1. C6 Hf1 Nb5 [C2/m]: r2SCAN meta-GGA net magnetic moment μ 0.00 Bohr magnetons per atom
2. Co2 Fe1 Mn1 [Fm-3m]: r2SCAN meta-GGA shear elastic modulus 125 GPa, Young's modulus 310 GPa
3. GeP2S6 [R3]: AMSET (on r2SCAN's bands) electron drift mobility in the PV cell 59.8 cm²/Vs, hole mobility in the cell 7.0 cm²/Vs
4. Ru5 Si4 W1 [P4/mmm]: r2SCAN meta-GGA computed band gap 0.00 eV
5. In1 Pt5 Si1 [P4/mmm]: DFT (PBEsol) net magnetic moment μ 0.00 Bohr magnetons per atom
6. Cu1 S3 Ta1 [Pnma]: r2SCAN+rVV10 computed band gap 0.58 eV [measured: optical gap = 1.0 eV (roughly, at an unstated temperature, by diffuse reflectance, on a powder)]
7. In1 S4 Sb1 [P2/m]: AFQMC on cohesion (with the RPA's size correction) atomisation energy per atom calculated with AFQMC 3.27 eV atom⁻¹, fraction of the cohesive energy due to electron correlation 58.6 %
8. FeSi-type OsSi: r2SCAN meta-GGA enthalpy of formation -0.38 eV atom⁻¹ [measured: formation enthalpy = -65.2 kJ/mol (298 K)]
9. HoCd4 [Imma], (001) surface: r2SCAN meta-GGA surface energy σ 0.81 J m⁻²
10. Ge1 Mn6 N2 Zn1(0 0 1) surface [P4/mmm]: r2SCAN meta-GGA surface energy σ 1.08 J m⁻²
11. Hg2 Mg1 Se3 [Imm2]: r2SCAN+rVV10 enthalpy of formation -0.62 eV atom⁻¹
12. Al2 Fe3 Sn4 [Cmcm]: r2SCAN meta-GGA largest atom-resolved magnetic moment 2.24 μB, saturation magnetization 0.00 T, absolute DOS spin polarization at EF 0.00 %, E(lowest non-FM order) − E(FM) -76 meV per magnetic atom
13. sinoite (Si₂ON₂): derived from diffusion Monte Carlo on cohesion (with LDA's fixed nodes) and from the RPA on formation and cohesion (on r2SCAN's orbitals) RPA underbinding in the cohesive energy 0.29 eV atom⁻¹
14. Hf4 Nb1 Sn3 [P-31m], double counting: fixed, bands: r2scan, kelvin: 600: r2SCAN+DMFT at 600 K with a fixed double counting, paramagnetic PM-state E_gap (DMFT) 0.0 eV, mass renormalisation factor within DMFT 1.03, instantaneous on-site magnetic moment m_inst (DMFT) 1.691 μB
15. inverse perovskite Sc₃InN: r2SCAN meta-GGA V/N 17.7 Å³ per atom [measured: volume = 17.60 Å³/atom (diffraction)]
16. Cu1 Ga1 Mg2 S4 [I-42m]: derived from AFQMC on cohesion (with the RPA's size correction) correlation contribution to E_coh 1.38 eV atom⁻¹